DFT results

r2SCAN gives trigonal Al2CrGe2Nb3 [P3m1, no. 156] (remark: not the ground state; doubtful) a volume per atom of 16.8 Å³ per atom.
LDA gives monoclinic C12H12O4 [C2/m, no. 12] (at 3 GPa) a volume per atom of 7.1 Å³ per atom. Experimentally, C12H12O4 (C2/m) at ambient pressure has a volume of 9.20 Å³/atom (293 K, diffraction).
LAK gives P13C2 [R-3m] a volume per atom of 19.9 Å³ per atom.
PBEsol predicts that rhombohedral sodium chromate [R-3, no. 148] (under biaxial strain of +1% in the (0001) plane) has a volume per atom of 15.4 Å³ per atom. Measurements on unstrained Na2CrO4 (Cmcm) find a volume of 13.84 Å³/atom (diffraction).
r2SCAN predicts that CdHg2Zn2Te5 [R3m] has a volume per atom of 32.6 Å³ per atom.
optB88-vdW gives rhombohedral AlInSe2 [R-3m, no. 166] a volume per atom of 24.8 Å³ per atom.
LDA gives D022 Ni3V [I4/mmm, no. 139] a volume per atom of 10.4 Å³ per atom. Experimentally, Ni3V (I4/mmm) has a volume of 11.14 Å³/atom (diffraction).
HSE06 predicts that orthorhombic Nb2NiV [Ama2, no. 40] (uniaxially strained by +1.6% along [010]) has a volume per atom of 15.0 Å³ per atom.